PBEsol predicts that HP3-silicon disulfide ((001) biaxial strain, ε_∥ = -4.5%, ε_⊥ = 0) has a calculated E_gap of 2.37 eV.
PBEsol predicts that tetragonal Zn2SeS (P-4m2) has an atomic volume of 20.8 Å^3/atom.
PBEsol predicts that hexagonal Zr2HfC (P63/mmc) has a C33 of 212.6 GPa, a C44 of 59.93 GPa, a Poisson's ratio (Voigt–Reuss–Hill average) of 0.252, a longitudinal acoustic velocity (polycrystalline average) of 5.189 km/s, a shear sound speed (polycrystalline) of 2.987 km/s and a Debye temperature from elastic wave velocities of 377.6 K.
Experiment gives Zr (P63/mmc) at ambient pressure a C13 of 65.3 GPa (single crystal, ultrasonic), a C44 of 32 GPa (single crystal, ultrasonic), a Poisson's ratio of 0.34 (polycrystal, crystal bar), a longitudinal speed of sound of 4.65 km/s (polycrystal, 293 K) and a transverse speed of sound of 2.261 km/s. Experiment gives Zr (α, P63/mmc) at ambient pressure a C33 of 171.6 GPa (single crystal, 73 K). PBEsol gives alpha-Zr (P63/mmc) (at 1.5 GPa) a C13 of 77.29 GPa, a C33 of 179.5 GPa, a C44 of 21.67 GPa, a Poisson's ratio (Voigt–Reuss–Hill average) of 0.364, a longitudinal acoustic velocity (polycrystalline average) of 4.601 km/s and a shear sound speed (polycrystalline) of 2.128 km/s.